Within r2SCAN+rVV10, the (210) surface of Sn5O6 (space group P21/c) is found to have a surface energy per unit area of 0.64 J/m2. PtGeS (space group Pca2₁, orthorhombic) (temperature: 300, grain: 20) was studied in Boltzmann equation in PET-MAD, on a structure that the potential relaxed and DFT didn't, where its coherence fraction κC/κL at 300 K (MLIP, BTE) equals 0.00 %, its MLIP-BTE ratio of four-phonon to total scattering for heat-conducting modes at T = 300 K equals 3.0 %, its Λ at κ_cum/κL = 0.5 (MLP-based phonon BTE, 300 K) equals 137.2 nm, its aa component of the lattice thermal conductivity tensor at 300 K (phonon Boltzmann equation, ML interatomic potential) equals 26.08 W m⁻¹ K⁻¹, its lattice thermal conductivity along the b axis at 300 K from the Boltzmann transport equation with a machine-learning potential equals 20.84 W m⁻¹ K⁻¹ and its c-axis lattice thermal conductivity at 300 K from the Boltzmann transport equation with a machine-learned potential equals 27.43 W m⁻¹ K⁻¹. Within r2SCAN+rVV10, La₂MgZrS₆ (space group P2₁/c, monoclinic) is found to have a D_calc of 4.31 g/cm^3, an energy relative to the most stable decomposition products of 26 meV atom⁻¹ and a cohesive energy of the solid of 5.65 eV/atom. MgNiO₂ (space group P4/nmm, tetragonal) was studied in r2SCAN+U, where its calculated bandgap energy equals 3.72 eV. monoclinic MoO₂ (space group P2₁/c, monoclinic) was studied in r²SCAN, where its volume equals 11.0 A^3/atom. When it is measured, the volume is 10.83 Å³/atom (diffraction). KGaBiSb₂As (space group Pnma, orthorhombic) was studied in r2SCAN+rVV10, where its total magnetic moment per atom equals 0.00 Bohr magnetons per atom. InPSe₂S₂ (space group P1, triclinic) (wavelength: 2090) was studied in crystal optics for second-harmonic generation (r2SCAN+rVV10's bands, shifted to HSE06's gap), where its SHG walk-off angle (best PM direction, 2090 nm fundamental) equals 2.2 deg, its birefringence at 2090 nm equals 0.131 and its short-wavelength phase-matching limit of the SHG output equals 538 nm. Ti₃Al₇C₂ (space group P3̄m1, trigonal) was studied in r²SCAN, where its phonon contribution to the resistivity at T = 300 K along the best-conducting axis equals 9.91 uOhm cm, its ratio of the resistivity along the least conductive direction to that along the most conductive equals 8.17, its ρph(77 K) from Ziman's formula with r2SCAN equals 1.53 uOhm cm, its r2SCAN phonon-limited TCR at 300 K equals 0.396 % per K, its τ_Drude (300 K, r2SCAN) equals 10.6 fs and its unscreened plasma frequency ωp from the r²SCAN functional equals 5.74 eV.